Computed values

Q: What does LDA give for tetragonal Al5Cu4Ni (110) (space group P4/mmm) (slab thickness = 8.3 Å)?
A: The density of states within about 0.2 eV of the Fermi level is 0.285 states/eV per atom.

Q: What does PBEsol give for monoclinic La6PS5 (010) (space group C2/m) (slab thickness = 18.6 Å)?
A: The surface energy is 1.05 J/m2.

Task: estimate the PBEsol result for a neutral vacant Al site (Va_Al) in hexagonal Al3FeSn2Y3 (space group P-62m) (supercell of 27 atoms).
Answer: density of states within about 0.4 eV of the Fermi level 0.584 states/eV per atom

Q: What does PBEsol give for Cl substituting for F in RbF2 (space group I4/mmm) (1 in 16)?
A: The substitution energy is 0.17 eV.

Q: What does MS0 give for a neutral P-on-In antisite (site 4 of 6) in In3PSb2 (space group P3m1) (36-atom cell, from the pure elements) (remark: doubtful: it includes the strain energy of another functional's geometry)?
A: The formation energy is 2.59 eV.

Experiment gives undoped AgInTe2 (I-42d) a band gap of 1.04 eV.
Task: estimate the DSH result for Lu replacing In (Lu_In) in tetragonal AgInTe2 (silver indium telluride) (space group I-42d) (substituted fraction x = 1/8).
Answer: calculated widest gap near the Fermi level 1.424 eV and calculated gap between filled and empty levels 1.424 eV

Task: estimate the r2SCAN+D3(BJ) result for monoclinic GeO4Sn (001) (space group C2/m) (slab thickness = 14.8 Å).
Answer: ionization potential 8.63 eV

Q: What does HSE06 give for Te replacing Se (Te_Se) (next to 2 Cd and 4 Mg) in monoclinic Cd4Mg2S3Se3 (space group P2/m) (substituted fraction x = 1/6) (remark: doubtful: it includes the strain energy of another functional's geometry)?
A: The substitution energy is 1.10 eV.

Task: estimate the HSEsol result for barite-type barium chromate (100) (slab thickness = 4.5 Å).
Answer: ionization potential 7.80 eV

Q: What does r2SCAN+D3(BJ)+SOC give for a neutral native Pt interstitial (Pt_i) in tetragonal AsPt5Zn (space group P4/mmm) (supercell of 28 atoms)?
A: The density of states within about 0.4 eV of the Fermi level is 0.501 states/eV per atom.

Task: estimate the HISS+SOC result for rhombohedral Bi2Cs5Cu (11-20) (space group R-3m) (slab thickness = 16.1 Å).
Answer: calculated smallest direct gap 0.285 eV

Q: What does PET-OMat-S (machine-learned potential) give for Sn replacing In (Sn_In) (site 5 of 5) in monoclinic GaIn7Te8 (space group C2) (substituted fraction x = 1/14)?
A: The substitution energy is 0.56 eV.

Task: estimate the RPA@r2SCAN result for monoclinic AgO2PS2Zn (space group C2) (remark: doubtful: it includes the strain energy of another functional's geometry).
Answer: formation energy -1.16 eV/atom

Task: estimate the r²SCAN result for tetragonal Cu2InRh (space group P4/mmm).
Answer: lattice constant a 3.792 Å and lattice constant c 3.946 Å

Q: What does HSE06 give for rhombohedral Ag3K3Sb2 (space group R-3m)?
A: The formation energy is -0.41 eV/atom.

Task: estimate the HSE06 result for Sb replacing Si (Sb_Si) in monoclinic As2La4SeSi (space group P2/m) (substituted fraction x = 1/4) (remark: doubtful: the average over energy may be far from the value at the Fermi level itself, and can even change the other way).
Answer: density of states within about 0.4 eV of the Fermi level 0.158 states/eV per atom

Task: estimate the r²SCAN result for CaGa2SnO6 (space group R-3).
Answer: formation energy -2.25 eV/atom

Task: estimate the SG4 result for tetragonal Ge2Hf2Ti (space group P4/mbm).
Answer: density of states within about 0.2 eV of the Fermi level 0.827 states/eV per atom

Q: What does r2SCAN+rVV10 give for trigonal AlInLa2Pd4 (10-10) (space group P-3m1) (slab thickness = 11.7 Å)?
A: The work function is 3.37 eV.

Task: estimate the PBEsol result for the (100) surface of LaGe (space group Cmcm) (9.1 Å film).
Answer: surface energy 1.34 J/m2

Experiment gives Ba2LaO6Ru (P-1) an ordered moment of 1.96 μB (powder, for Ru, neutron diffraction).
Task: estimate the r²SCAN result for rhombohedral Ba2LaO6Ru (space group R-3).
Answer: largest spin moment on one atom 2.099 μB

Task: estimate the r2SCAN+D3(BJ) result for a freestanding sheet of monoclinic Br2CdI2Pb (space group C2/m) (1 monolayer).
Answer: electron affinity 3.65 eV

Task: estimate the r²SCAN result for gamma-manganese dioxide (space group C2/m) (remark: not the ground state).
Answer: magnetic moment 1.00 μB/atom

Task: estimate the PBEsol+SOC result for a neutral vacant Al site (Va_Al) (site 1 of 2) in triclinic Al2HgSeTe3 (space group P1) (supercell of 35 atoms).
Answer: net spin moment of the cell 0.978 μB, largest spin moment on one atom 0.262 μB and largest orbital moment on one atom, in size 0.019 μB